DFT results

| Formula | Symmetry | Case | observed | Method | Remark | Net moment [μB/atom] |
|---|---|---|---|---|---|---|
| KBa2Fe3O6 | Fmmm | - | - | DFT-r2SCAN | - | 0.00 |
| Nb2RuCo | P4/mmm | - | - | optB86b-vdW | not the ground state | 0.39 |
| LuNiBi | F-43m | lattice parameters set to LuNiSb values | - | DFT-r2SCAN | - | 0.00 |
| Fe2Co3Pd3 | P-4m2 | - | - | DFT-PBEsol | - | 1.48 |
| TaMoO4 | Cmmm | - | - | DFT-PBE | doubtful | 0.00 |
| MnZnHf2O6 | R3 | - | - | DFT-PBEsol | - | 0.50 |
| Nb2TiVSe8 | C2/m | under biaxial strain of -0.75% in the (001) plane | - | DFT-r2SCAN | - | 0.22 |
| Mg3FeF8 | Cmmm | +5.4% shear strain between [010] and [100] | - | TPSS | - | 0.33 |
| Fe2RuPd2Ni3 | Pmm2 | - | - | DFT-PBEsol | - | 1.18 |
| DyY | P-6m2 | +2.4% strain along [0001], no Poisson relaxation | - | DFT (LDA) | - | 2.33 |
| NiFe | Pm-3m | - | NiFe (alloy, Fm-3m): saturation moment per atom 1.64 μB (magnetic induction) | optB88-vdW | - | 1.71 |
| Ba2FeTaO6 | P4/mmm | spins alternating (001) planes | - | DFT-PBE | - | 0.00 |
| Ta4FeS8 | F-43m | - | - | DFT (LDA) | - | 0.31 |
| Co2AlNi | P-6m2 | - | - | DFT-PBEsol | - | 0.85 |
| CoIr3Ni2Si3 | P3m1 | - | - | rSCAN | - | 0.25 |
| TaMnB4 | R3m | under biaxial strain of +1% in the (0001) plane | - | DFT-PBE | - | 0.24 |
| ThFe2 | Fd-3m | - | - | DFT-PBEsol | - | 0.97 |
| Fe2PtPd | Pmm2 | - | - | PW91 | - | 1.59 |
| NiP | P63/mmc | on the lattice of NiAs | - | DFT-PBE | - | 0.00 |
| La3Al5MnO14 | P321 | - | - | PBE+U | - | 0.13 |
| BiFeO3 | R3m | at 12 GPa | BiFeO3 (perovskite): saturation moment per atom 0.01 μB (in a saturating field, 5 K, weak ferromagnetism of canted antiferromagnet, epitaxial film, SQUID magnetometry) | DFT-PBEsol | - | 0.53 |
| B2 CoAl | Pm-3m | - | - | rSCAN | - | 0.07 |
| VSnSe4 | P2/m | - | - | DFT (LDA) | - | 0.10 |
| WReS2Se2 | P-6m2 | - | - | optB88-vdW | - | 0.00 |